Calculations on a free-standing 2D crystal of FeMoO4Cl (space group P4/nmm, no. 129) (1 ML) with HSE03 (remark: not the ground state) yield an electron affinity of 6.20 eV.
With SG4, we obtain for a (010) slab of magnesium tin zinc oxide (MgSnZn2O4) (space group Cm, no. 8) (6.7 Å thick) an electron affinity of 2.32 eV.
Calculations on Pd_Rh in Rh6B2Sn3Bi2 (space group P-62m, no. 189) (1 of 12 replaced) with PET-OMat-S (machine-learned potential) yield a substitution energy of 0.24 eV.
Calculations on nickel germanide (Ni5Ge) (space group Cmmm, no. 65) with r2SCAN yield a density of states within about 0.2 eV of the Fermi level of 0.834 states/eV per atom, a spin polarisation near the Fermi level of -55.58 % and a largest spin moment on one atom of 0.501 μB.
With LDA, we obtain for V_Cs[0] in Cs2PbCl2At2 (space group I4/mmm, no. 139) (35-atom supercell, elemental reference states) (remark: doubtful: it includes the strain energy of another functional's geometry) a formation energy of 4.25 eV.
Calculations on the (11-20) surface of AgCu6 (space group R-3) (3.4 Å film) with TM (remark: doubtful: it includes the strain energy of another functional's geometry) yield a surface energy of 1.99 J/m².
With PBEsol, we obtain for a (11-20) slab of GaAlNP (space group P3m1, no. 156) (3.5 Å thick) a surface energy of 0.41 J/m².
With mBEEF, we obtain for Ga2Al3O8 (space group C2/m) a density of states within about 0.4 eV of the Fermi level of 0.393 states/eV per atom.
Calculations on YNiGe2 (space group Cmcm) with SOGGA yield a density of states within about 0.2 eV of the Fermi level of 0.411 states/eV per atom.
Calculations on thallium copper hafnium sulfide (Tl2Cu2HfS4) (space group C2/m, no. 12) with r2SCAN yield a calculated band gap of 0.60 eV.
With r2SCAN, we obtain for perovskite lanthanum lutetium oxide a median energy of the optical transitions of 9.014 eV.
Calculations on Ca_Y (12-fold site) in yttrium platinum silicide (Y2Pt5Si2) (space group P4/mmm, no. 123) (1 of 8 replaced) with r2SCAN yield a lattice constant a of 4.143 Å, a lattice constant c of 8.968 Å, a mean distance from the doped site to its 12 nearest neighbours of 2.953 Å and a change in volume per atom of -0.182 %.
Calculations on a (100) slab of double perovskite Sr2CuOsO6 (5.3 Å thick) with HSE06 yield an electron affinity of 3.83 eV.
Calculations on a (10-11) slab of thulium trihydride (space group P6_3/mmc, no. 194) (8.3 Å thick) with SevenNet-l3i5 (machine-learned potential) yield a surface energy of 1.22 J/m².
With PBEsol, we obtain for Ti_Ag in orthorhombic AgCNS (space group Pnnm, no. 58) (1 of 8 replaced) a substitution energy of -0.15 eV.
Calculations on V_Y[0] in yttrium scandium indium nitride (Y2Sc4InN7) (space group R-3m, no. 166) (42-atom supercell, elemental reference states) with PBEsol yield a formation energy of 8.34 eV.
Calculations on a (10-11) slab of Ta6V7 intermetallic (space group R-3m, no. 166) (4.3 Å thick) with r2SCAN+SOC yield a work function of 4.14 eV.
With HSE06, we obtain for a (101) slab of CoPt5Cu4 intermetallic (space group P4/mmm, no. 123) (10.8 Å thick) (remark: doubtful: the cells may differ in a second way, such as a distortion that only some of them made, so their differences needn't come from the stated change) a density of states within about 0.2 eV of the Fermi level of 0.365 states/eV per atom, a spin polarisation near the Fermi level of -3.02 % and a largest spin moment on one atom of 2.471 μB.
Calculations on the (111) surface of Ca6Sn2O (space group Fm-3m) (16.9 Å film) with SevenNet-l3i5+D3(BJ) (machine-learned potential) yield a surface energy of 0.63 J/m².
With r2SCAN+SOC, we obtain for a free-standing 2D crystal of MoVS3Se (remark: doubtful) a work function of 6.05 eV.
Calculations on a sheet of PtTeSe4 (space group P-1) (2 layers) with HSEsol yield an ionization potential of 5.52 eV.
Calculations on a thin film exposing the (11-20) face of scandium palladium silicide (ScPdSi) (approximately 11 Å thick, indexed in the ordered unit cell, with Ag on the outermost Pd sites) with HSEsol yield a calculated band gap of 0.00 eV.
Calculations on La2IrIn8 intermetallic (space group P4/mmm, no. 123) with SOGGA yield a density of states within about 0.4 eV of the Fermi level of 0.413 states/eV per atom.
With AM05, we obtain for yttrium gallium germanide (Y3Ga2Ge2) (space group C2/m, no. 12) (remark: doubtful: it includes the strain energy of another functional's geometry) a formation energy of -0.80 eV per atom.
With optPBE-vdW, we obtain for a free-standing 2D crystal of plutonium tribromide (space group Cmcm, no. 63) (1 ML) (remark: doubtful) a work function of 5.76 eV.
Calculations on Ca3Pt4Zn7 intermetallic (space group P-1, no. 2) with r2SCAN yield a lattice constant a of 4.284 Å, a lattice constant b of 8.046 Å and a lattice constant c of 8.303 Å.
Calculations on lithium calcium bromide (Li2CaBr4) (space group C2/m, no. 12) with LAK yield a mean electron effective mass of 0.40 electron masses.
Calculations on V_Ti[0] in titanium chromium gallium sulfide (Ti2Cr2GaS8) (space group Imm2, no. 44) (26 atoms per supercell) with SCAN+rVV10 (remark: doubtful: the average over energy may be far from the value at the Fermi level itself, and can even change the other way) yield a density of states within about 0.4 eV of the Fermi level of 0.106 states/eV per atom and a spin polarisation near the Fermi level of 56.70 %.
With ωB97X, we obtain for delafossite silver aluminate (space group R-3m, no. 166) a calculated widest gap near the Fermi level of 7.928 eV and a calculated gap between filled and empty levels of 7.928 eV. As measured, it has an optical gap of 3.6 eV (powder, diffuse reflectance).
With HSE06, we obtain for LiAlSi2O6 (space group C222, no. 21) a calculated band gap of 6.78 eV.
With HSE06, we obtain for Cd_Sn[0] in silver cadmium tin selenide (Ag2CdSnSe4) (space group Pm, no. 6) (32-atom supercell, elemental reference states) (remark: doubtful: it includes the strain energy of another functional's geometry) a formation energy of 0.59 eV.
Calculations on a (010) slab of monoclinic lanthanum cobalt manganite (10.8 Å thick) with HSE06 yield a calculated band gap of 2.24 eV.